| crystal | symmetry | method | V/N [Å³/atom] | expt. |
|---|---|---|---|---|
| Ga3BO6 | Cm | r²SCAN | 11.7 | - |
| B₄Mo | R3̄m | r²SCAN | 8.2 | - |
| CaO₆Ta₂ | P3̄1m | PBE0 | 13.4 | CaO6Ta2 (Pnma): volume = 12.41 Å³/atom (diffraction) |
| MoO₃·2H₂O | Cm | r²SCAN | 11.0 | - |
| B₃Ca₃O₉Sc | Ama2 | r²SCAN | 11.6 | - |
| CrLaO₃ | R3̄c | r2SCAN+U+rVV10 | 11.7 | volume = 11.79 Å³/atom (diffraction) |
| H₃LiPd₄ | I4̄m2 | PBEsol | 10.0 | - |
| Al₅CrLiMo | P4/mmm | PBEsol | 14.0 | - |
| SSeTa | R3m | rev-vdW-DF2 | 20.6 | - |
| BaBr₃Na | Cmcm | r²SCAN | 32.2 | - |
| CdMg₂Pt | Fm3̄m | r²SCAN | 17.5 | - |
| AlCTa₂ MAX phase | - | r2SCAN+rVV10 | 14.2 | - |
| MnNiO₂ | Fd3̄m | r2SCAN+U | 10.0 | - |
| Cs₃O₆Te₂Tl | P3̄ | HSE06 | 26.2 | - |
| Be₂I₇Li₃ | Cmce | r2SCAN+rVV10 | 30.3 | - |
| Cs4Br9Cl3 | Pm | r2SCAN+rVV10 | 36.0 | - |
| Ir3CuZn2Al2 | P4/mmm | r²SCAN | 13.2 | - |
| CaPtSn | F-43m | r²SCAN | 24.4 | - |
| BaCuH | P4/nmm | r2SCAN+rVV10 | 21.1 | - |
| GeNiSi₂ | P3̄m1 | r2SCAN+rVV10 | 15.3 | - |
| BaSeTl₂ | P4/mmm | r2SCAN+rVV10 | 33.4 | - |
| BaN₂RaZn | P4/mmm | r2SCAN+rVV10 | 23.1 | - |
| Ca₂CoFeO₆ | R3̄ | r2SCAN+U | 10.6 | - |
| Na₂PdSeTe | Cmc2₁ | r²SCAN | 24.8 | - |
| ZrTe3 | Pmmn | r2SCAN+D4 | 30.3 | ZrTe3 (P21/m): volume = 28.95 Å³/atom (293 K, diffraction) |
| OsScTcW | P4/nmm | r²SCAN | 15.8 | - |
| Ge₂KNi₂ | I4/mmm | r²SCAN | 20.2 | - |
| Au₂Pd | I4/mmm | r²SCAN | 16.7 | - |
| Ba₂BeF₆ | Fm3̄m | HSE06 | 13.9 | - |
| Ba2ZnSe3 | Pnma | r²SCAN | 30.1 | - |
| HPd₂Th | I4/mmm | r2SCAN+rVV10 | 15.8 | - |
| S₆SbTa₂Tc | C2/m | optB86b-vdW | 20.1 | - |